Computed values

[BLYP] BaSrTi2O6 (space group Fm-3m): calculated minimum direct band gap = 1.902 eV [expt.: BaSrTi2O6 (alloy, Pm-3m): smallest direct gap = 3.96 eV (film, optical transmittance)]
[HSE] NaNO3 (space group R32, No. 155), +4.5% [1-100]/[0001] shear strain: calculated minimum direct band gap = 5.368 eV